Calculated properties

Nb3Mo4 (space group No. 12), (110) surface plane, 8.7 Å slab by PET-MAD-S 1.6 (machine-learned potential) => E_surf 2.77 J m-2
ordered Hf0.5Zr0.5O2 (space group No. 59), (100) surface plane, 3.5 Å slab by PBE0@PBE => VBM depth below vacuum 7.53 eV
VGeH (space group No. 187) by PBE => density of states within about 0.4 eV of the Fermi energy 0.459 states/eV per atom
2H-TaS2 (space group No. 194), isolated sheet, 3 ML by AM05 => work function 5.92 eV; vs experiment: TaS2 (P63/mmc): work function 5.6 eV
Ca2NH (space group P-3m1), (11-20) surface, 10.4 Å film by LDA (remark: doubtful: it includes the strain energy of another functional's geometry) => E_surf 1.12 J m-2
Cd5Zn2SSe6 (space group No. 160), neutral Cd_Zn defect (site 2 of 2), 42-atom simulation cell by r2SCAN => computed width of the largest electronic gap close to EF 1.135 eV, computed E_gap (HOMO-LUMO) 1.135 eV
TiSn2SiO8 (space group No. 156) by WC => electron band mass 0.73 m₀
LaSn2 (space group No. 65) by revPBE (remark: doubtful: it includes the strain energy of another functional's geometry) => E_f -0.58 eV per atom
AgInSe2 (space group P4/nmm) by PET-OMat-S (machine-learned potential) => elastic stiffness constant C44 7.79 GPa
LaYSc2O6 (space group Cm) by PBEsol => electron band mass 1.35 m₀
BaCo2As2 (space group No. 139), (101) surface plane, 7.3 Å slab by PBEsol => density of states within about 0.2 eV of the Fermi energy 0.585 states/eV per atom
galena (PbS), (001) surface plane, 11.8 Å slab by PBEsol => VBM depth below vacuum 4.44 eV; vs experiment: PbS (Fm-3m): ionisation energy 5 eV (photoemission threshold)